Volume, by material and method

### RbNb4Cl11 (Pmma)
| source | value | notes |
|---|---|---|
| r²SCAN | 23.79 Å³/atom | calculated |
| experiment | 23.01 Å³/atom | diffraction |

### Cr3Si-type Ti3Pt
| source | value | notes |
|---|---|---|
| PBE | 16.02 Å³/atom | calculated |
| PBEsol | 15.43 Å³/atom | calculated |
| HSE06 | 15.72 Å³/atom | calculated |
| OFR2 | 15.58 Å³/atom | calculated |
| r²SCAN | 15.87 Å³/atom | calculated |
| experiment | 15.91 Å³/atom | diffraction |

### C6H18Mn2O16 (P-1)
| source | value | notes |
|---|---|---|
| r2SCAN+U+rVV10 | 8.63 Å³/atom | calculated |
| experiment | 9.05 Å³/atom | 293 K, diffraction |

### Ag(C4H6N2S)(NO3) (P-1)
| source | value | notes |
|---|---|---|
| r2SCAN+rVV10 | 10.42 Å³/atom | calculated |
| experiment | 11.33 Å³/atom | 296 K, diffraction |